[N12] WCo3 (R-3m): calculated electronic band gap = 0.00 eV
[r²SCANh] Ca4MgCdP2As2 (Cm, no. 8): calculated electronic band gap = 2.18 eV
[DFT-LDA] ZrIr2Si3 (I4/mmm, no. 139): calculated electronic band gap = 0.00 eV
[DFT (PBEsol)] V2CrIr2CuGa2 (P-4m2, no. 115): calculated electronic band gap = 0.00 eV
[HSE06 hybrid DFT] Bi2O3 (P-421c): calculated electronic band gap = 2.64 eV; vs observed: band gap = 2.58 eV (β, tetragonal)
[DFT (PBEsol)] Ba3Pb2Nb4O15 (P3m1, no. 156): calculated electronic band gap = 2.68 eV
[GW (G0W0@HSE06)] C12H24N2S2 (P-1, no. 2): calculated electronic band gap = 4.95 eV
[HSE12s] TiMo5 (P-3m1, no. 164): calculated electronic band gap = 0.00 eV
[HSEsol] Cu2ZnGaTe4 (I-4, no. 82), +0.5% [100] uniaxial strain: calculated electronic band gap = 0.00 eV
[HSE06 hybrid DFT] Ca4N2HBr (R-3m): calculated electronic band gap = 3.24 eV
[HSEsol] BaTeSe2 (P4mm, no. 99): calculated electronic band gap = 0.00 eV
[vdW-DF3-opt2] RuCoIr6 (P4/mmm), at 5 GPa: calculated electronic band gap = 0.00 eV
[DD-r²SCANH] C20H28I2O4 (P21/c): calculated electronic band gap = 6.27 eV
[PBEsol+DMFT] Fe4IrAl5 (P4/mmm, no. 123), +1.6% isotropic strain within the (001) plane: calculated electronic band gap = 0.00 eV
[DFT (PBEsol)] HfZrPt2AlBi (I-4, no. 82), +2% [001] uniaxial strain: calculated electronic band gap = 0.89 eV
[M06-SX] monoclinic magnesium tungstate, +0.5% isotropic strain within the (001) plane: calculated electronic band gap = 5.57 eV; vs observed: unstrained MgWO4 (wolframite, monoclinic, P2/c): band gap = 4.06 eV